Calculated properties

At the r²SCAN level, wurtz-stannite CdAg2SiS4 (ε_biax = -1.2% in the (010) plane) shows an average volume per atom of 22.0 Å³ per atom.
According to r²SCAN+rVV10, α-N (space group Pa-3) (at p = 4.5 GPa) has an average volume per atom of 14.0 Å³ per atom.
At the MACE-MPA-0 (machine-learned potential) level, cubic titanium rhodium arsenide TiRhAs (space group F-43m) shows an average volume per atom of 17.3 Å³ per atom. In experiments on TiRhAs (Pnma), the volume is 14.88 Å³/atom (diffraction).
According to GGA-PBEsol, CaAgSb (space group P63mc) has an average volume per atom of 24.0 Å³ per atom. When CaAgSb (Pnma) is measured, the volume is 24.75 Å³/atom (diffraction).
According to mBEEF, tetragonal lithium gallium oxide LiGaO2 (space group I-42d) has an average volume per atom of 10.7 Å³ per atom. As measured, LiGaO2 (Pna21) has a volume of 10.75 Å³/atom (diffraction).
At the PET-OMAD-S (machine-learned potential) level, orthorhombic scandium aluminum nitride ScAl3N4 (space group Amm2) (-0.8% strain applied along the [010] axis) shows an average volume per atom of 11.4 Å³ per atom.
At the GGA-PBEsol level, La4SnGe3 (space group Cm) (-3% biaxial strain in the (010) plane) shows an average volume per atom of 26.3 Å³ per atom.
According to LDA, trigonal TiSn2S3Se3 (space group P3m1) has an average volume per atom of 21.7 Å³ per atom.
According to r²SCAN, tetragonal Zn2NiCoZr2Sc2 (space group I4mm) has an average volume per atom of 17.1 Å³ per atom.
According to MACE-MPA-0 (machine-learned potential), monoclinic magnesium yttrium selenide MgY4Se7 (space group Cm) has an average volume per atom of 25.4 Å³ per atom.
According to rVV10, Cu2TeBr6 (space group R-3) has an average volume per atom of 28.6 Å³ per atom.
At the PET-OMat-S (machine-learned potential) level, orthorhombic strontium cobalt oxide Sr2Co3O5 (space group Immm) shows an average volume per atom of 13.1 Å³ per atom.
According to WC, SiGe (space group P-6m2) has an average volume per atom of 21.3 Å³ per atom.
At the HSE level, rhombohedral TaZr3C2N2 (space group R-3m) shows an average volume per atom of 11.9 Å³ per atom.
According to r²SCAN, CuInSe2 (space group P-4m2) (+3% biaxial strain in the (001) plane) has an average volume per atom of 25.1 Å³ per atom. In experiments on unstrained CuInSe2 (I-42d), the volume is 24.24 Å³/atom (diffraction).
According to MS2, MgSc2In (space group Pmmm) has an average volume per atom of 22.4 Å³ per atom.
At the MS1 level, trigonal GaB3As3Sb (space group P3m1) shows an average volume per atom of 17.0 Å³ per atom.
According to PET-OMAD-S (machine-learned potential), Ta3NbAs4 (space group C2) has an average volume per atom of 17.1 Å³ per atom.
At the GGA-PBEsol level, tetragonal intermetallic ScNbMn2 (space group P4/mmm) shows an average volume per atom of 14.6 Å³ per atom.
At the PET-MAD-S 1.6 (machine-learned potential) level, monoclinic strontium thallium gallium phosphide SrTlGaP2 (space group C2/m) shows an average volume per atom of 25.1 Å³ per atom.
At the mBEEF level, Mg3HfPd4 (space group P4/mmm) shows an average volume per atom of 16.2 Å³ per atom.
At the r²SCAN level, tetragonal zircon VBiO4 (space group I4_1/amd) (+1.6% strain applied along the [100] axis) shows an average volume per atom of 14.5 Å³ per atom. Experiment gives unstrained VBiO4 (I41/amd) a volume of 14.63 Å³/atom (diffraction).
According to PET-OMAD-S+D3(BJ) (machine-learned potential), Al2CO (space group R-3m) has an average volume per atom of 9.7 Å³ per atom.
At the GGA-PBEsol level, monoclinic AlGa3N3Sb (space group Cm) (ε_biax = -1.2% in the (001) plane) shows an average volume per atom of 14.3 Å³ per atom.